DFT results

HfCo2 in Fd-3m by PBEsol → N(E) within ~0.2 eV of EF 1.336 states/eV per atom, spin polarisation in the vicinity of the Fermi level 1.08 %, Voigt–Reuss–Hill shear modulus 104.4 GPa, VRH-averaged elastic modulus E 265.1 GPa, elastic stiffness constant C11 306.5 GPa, elastic stiffness constant C44 119.0 GPa; vs lab value: C11 256 GPa
GaB2N2As in P3m1 by PET-OMat-S (machine-learned potential) → V/N 11 Å³/atom
Mg2ZnO3 in P-3m1, -3% uniaxial strain along [0001] by PBE+D3 → calculated band gap 3.0 eV
RhCu2Al6 in C2/m, -1% uniaxial strain along [100] by PET-OMat-S (machine-learned potential) → V/N 17 Å³/atom
AlCuTe₂ in #166 by PET-OMAD-S (machine-learned potential) (remark: without LO-TO splitting) → top zone-centre optical mode 245 cm^-1
ZnSnSeTe in #156 by WC (remark: doubtful: the gap is so narrow that the bands may be inverted) → effective mass of electrons 0.30 m₀
GeHfCSn in #160, at 2 GPa by PBEsol → V/N 20 Å³/atom
trigonal Te in #152, at 3 GPa by r2SCAN+rVV10 → V/N 31 Å³/atom; vs lab value: Te (P3121) at ambient pressure: volume 33.94 Å³/atom (diffraction)
NiCoVSi₆ in #107, +1% isotropic strain within the (001) plane by PBE → lattice parameter a 3.660 angstrom, unit-cell parameter c 18.65 angstrom, crystallographic density Dx 4.481 g/cm^3, average nearest-neighbor distance ⟨dNN⟩ 2.344 angstrom, shortest Ni–neighbor distance in the first coordination shell 2.340 angstrom, maximum first-shell bond length around nickel 2.351 angstrom
SnInMn₆C₂ in #123 by SevenNet-0 (machine-learned potential) → formation enthalpy 0.0 eV atom⁻¹
Sc3AlN4 in R-3m by PBE → calculated smallest valence-to-conduction band gap at the same k-point 1.486 eV
α-Co in #194, +1.2% isotropic strain within the (0001) plane by r²SCAN (remark: doubtful: the result may have an error that comes from the set-up or the analysis) → lowest zone-center optical phonon frequency (negative if imaginary) -245.9 cm^-1
WNb2VO8 in Pm by PBEsol → crystallographic density Dx 6.876 g/cm^3, average nearest-neighbor distance ⟨dNN⟩ 1.969 angstrom, lattice parameter a 4.817 angstrom, length of lattice vector b 2.854 angstrom, unit-cell parameter c 9.637 angstrom, cell angle beta (conventional cell) 90.72 degrees
ordered Hf₀.₂₅Ti₁.₇₅N in #44, +1.5% [010]/[001] shear strain by PBEsol → calculated band gap 0.0 eV
NiCoFe₂ in #123, +1.5% [001]/[100] shear strain by EAM (force field) (remark: doubtful: it relaxed to a cell whose proportions differ from the given one's by over 8%) → elastic strain energy 0.938 meV atom⁻¹, σ_shear 1.745 GPa
HfSiO₄ in #3, -1.5% axial strain in the [010] direction by r²SCAN → maximum first-shell bond length around silicon 1.628 angstrom, ⟨ε⊥⟩ 0.656 %
AlInSeTe in #156, +1.6% isotropic strain within the (0001) plane by LDA → V/N 29 Å³/atom
La2FeAl3 in R-3m by PBE → N(E) within ~0.2 eV of EF 0.868 states/eV per atom, spin polarisation in the vicinity of the Fermi level -28.40 %, maximum spin magnetic moment on a single atom 2.427 μB
γ-InSe in #160, at 3 GPa by r2SCAN+D3(BJ) → V/N 27 Å³/atom
C₃Si₅ in #156 by PET-MAD-S 1.6 (machine-learned potential) → formation enthalpy 0.6 eV atom⁻¹
BiI₃, two-dimensional structure by PW91 → lowest zone-center optical phonon frequency (negative if imaginary) 26.33 cm^-1
CoPt3Si4 in Pm by PBE → formation enthalpy -0.7 eV atom⁻¹
ZnCoSiO₄ in #74, +2% isotropic strain within the (100) plane by PBEsol → maximum first-shell bond length around cobalt 2.060 angstrom, lattice strain perpendicular to the (100) planes -1.314 %
ZnCd₂MgO₄ in #156, -1.5% isotropic strain within the (0001) plane by PBE+U → calculated smallest valence-to-conduction band gap at the same k-point 0.156 eV